DFT results

- Ba₅Fe₈Co₂As₁₀ (I4/m): r2SCAN largest local moment 2.92 Bohr magnetons, magnetisation μ0M 0.00 T, modulus of the electron spin polarization P(EF) 0.00 %
- BaNi₂TiO₆ (C2/m): r²SCAN+U largest local moment 1.66 Bohr magnetons, magnetisation μ0M 0.07 T, modulus of the electron spin polarization P(EF) 96 %, FM stabilisation energy against the most favourable competing order -43 meV per magnetic atom
- Fe₂Ga₂Te₅ (Pmmn): r²SCAN+rVV10 largest local moment 3.25 Bohr magnetons, magnetisation μ0M 0.00 T, modulus of the electron spin polarization P(EF) 0.00 %, FM stabilisation energy against the most favourable competing order -8.4 meV per magnetic atom
- MnSb₂ (Pa3̄): r2SCAN largest local moment 3.59 Bohr magnetons, magnetisation μ0M 0.49 T, modulus of the electron spin polarization P(EF) 31 %, FM stabilisation energy against the most favourable competing order 22 meV per magnetic atom [observed: MnSb2 (Pnnm): ordered moment 2.7 μB (for Mn, 4 K, powder neutron diffraction)]
- V₅Cr₂B₁₂ (Immm): r2SCAN largest local moment 1.21 Bohr magnetons, magnetisation μ0M 0.00 T, modulus of the electron spin polarization P(EF) 0.00 %, FM stabilisation energy against the most favourable competing order -60 meV per magnetic atom
- Mn2FeCo (F-43m): r2SCAN (remark: the magnetic order is undecided) largest local moment 3.60 Bohr magnetons, magnetisation μ0M 1.00 T, modulus of the electron spin polarization P(EF) 26 %, FM stabilisation energy against the most favourable competing order -28 meV per magnetic atom
- ZrRuO4 (I41md): r2SCAN largest local moment 1.05 Bohr magnetons, magnetisation μ0M 0.00 T, FM stabilisation energy against the most favourable competing order -92 meV per magnetic atom
- KV₆Se₈ (P1): r²SCAN+rVV10 largest local moment 2.00 Bohr magnetons, magnetisation μ0M 0.00 T, FM stabilisation energy against the most favourable competing order -114 meV per magnetic atom
- Sr₂CrTiO₆ (P4/mmm): r²SCAN+U largest local moment 1.64 Bohr magnetons, magnetisation μ0M 0.00 T, FM stabilisation energy against the most favourable competing order -14 meV per magnetic atom
- Nb₂Mn₂Si (C2/m): r2SCAN (remark: the magnetic order is undecided) largest local moment 2.66 Bohr magnetons, magnetisation μ0M 0.00 T, modulus of the electron spin polarization P(EF) 0.00 %, FM stabilisation energy against the most favourable competing order -49 meV per magnetic atom
- CsMn₂SbBr₂ (P1̄): r2SCAN largest local moment 4.36 Bohr magnetons, magnetisation μ0M 0.00 T, modulus of the electron spin polarization P(EF) 0.00 %, FM stabilisation energy against the most favourable competing order -137 meV per magnetic atom
- VRhGa₂ (P3̄m1): r2SCAN largest local moment 1.31 Bohr magnetons, magnetisation μ0M 0.00 T, modulus of the electron spin polarization P(EF) 0.00 %, FM stabilisation energy against the most favourable competing order -58 meV per magnetic atom